{"compound": "Al5N3As2", "space_group": "Cm", "method": "MACE-MPA-0 (machine-learned potential)", "Debye temperature from elastic wave velocities [K]": 528.1}
{"compound": "K₂InH₅", "space_group": "P4/mmm, no. 123", "method": "PBEsol", "Debye temperature from elastic wave velocities [K]": 270.9}
{"compound": "stannous sulfide (SnS)", "space_group": "P-6m2, no. 187", "method": "vdW-DF-cx", "Debye temperature from elastic wave velocities [K]": 207.7, "observed": "SnS (phase not stated): Debye temperature 270 K (80 K)"}
{"compound": "HfTiNbPb", "space_group": "P4mm, no. 99", "method": "HSE12", "Debye temperature from elastic wave velocities [K]": 284.9}
{"compound": "SrMnSO₆", "space_group": "P312, no. 149", "method": "PBEsol", "Debye temperature from elastic wave velocities [K]": 559.3}
{"compound": "K₂LiSb", "space_group": "Cmcm, no. 63", "method": "r2SCAN", "Debye temperature from elastic wave velocities [K]": 196.8}
{"compound": "BeCdSi₂As₄", "space_group": "I-4, no. 82", "method": "r2SCAN", "Debye temperature from elastic wave velocities [K]": 375.9}
{"compound": "D022 titanium trialuminide", "method": "PBEsol", "Debye temperature from elastic wave velocities [K]": 679.2, "observed": "Debye temperature 681 K (single crystal, 295 K, from elastic constants, ultrasonic velocities)"}
{"compound": "Mg₃Cd₂BeSe₆", "space_group": "P3m1, no. 156", "method": "SG4", "Debye temperature from elastic wave velocities [K]": 206.5}
{"compound": "Sr2IrH5", "space_group": "I4mm", "method": "PBEsol", "Debye temperature from elastic wave velocities [K]": 313.6}
{"compound": "NiAs-type PtBi", "space_group": "P63/mmc", "method": "PBEsol", "Debye temperature from elastic wave velocities [K]": 180.3, "observed": "Debye temperature 158 K (from the low-temperature heat capacity, on a single crystal)"}
{"compound": "Al₈P₇As", "space_group": "Fmm2, no. 42", "method": "GFN1-xTB (tight binding)", "Debye temperature from elastic wave velocities [K]": 461.7}